Simulation summary

With r2SCAN+U, we obtain for monoclinic Ag2CuFeO4 (space group C2/m, no. 12) a calculated energy band gap of 0.0 eV. Calculations on tetragonal manganese gallium selenide (space group I-4, no. 82) with r2SCAN yield a calculated energy band gap of 2.1 eV. Experimentally, it has a band gap of 2.67 eV (defective chalcopyrite, single crystal, 0 K, temperature-dependent optical absorption). With HSE06, we obtain for AlGeTe (space group R-3m) a calculated energy band gap of 1.3 eV. Calculations on tetragonal ordered K0.5Na0.5GaO2 (space group I-4, no. 82) with HSE06 yield a calculated energy band gap of 4.6 eV. Calculations on ZrTi2O (space group Cmmm) with r2SCAN yield a calculated energy band gap of 0.0 eV. Calculations on triclinic BaP8 (space group P-1, no. 2) with DD-r2SCANH with spin-orbit coupling yield a calculated energy band gap of 1.4 eV. Calculations on monoclinic La2FeGaO6 (space group P21/c, no. 14) with HSE06 yield a calculated energy band gap of 3.4 eV. With an optimally tuned hybrid with spin-orbit coupling, we obtain for Al2GeTe (space group I-42d) a calculated energy band gap of 1.6 eV. Calculations on cubic Li6CaCl8 (space group Fm-3m, no. 225) with HSE06 yield a calculated energy band gap of 7.5 eV. With DD-r2SCANH, we obtain for Mg6SiO8 (space group Fm-3m) a calculated energy band gap of 8.9 eV. Calculations on orthorhombic LuCrB4 (space group Cmmm, no. 65) (spin-restricted) with r2SCAN+rVV10 yield a calculated energy band gap of 0.0 eV. With PBEsol, we obtain for orthorhombic Co5Al3 (space group Cmmm, no. 65) a calculated energy band gap of 0.0 eV. With HSE06, we obtain for tetragonal Li2TcF6 (space group P42/mnm, no. 136) a calculated energy band gap of 4.4 eV. Calculations on trigonal KNaTeO3 (space group P-3, no. 147) with HSE06 yield a calculated energy band gap of 4.7 eV. Calculations on monoclinic SiTeS (space group C2/m, no. 12) with r2SCAN yield a calculated energy band gap of 1.6 eV. Calculations on β-As2Te3 (space group R-3m) with rev-vdW-DF2 yield a calculated energy band gap of 0.1 eV. Experiment gives As2Te3 (amorphous) an optical gap of 0.87 eV.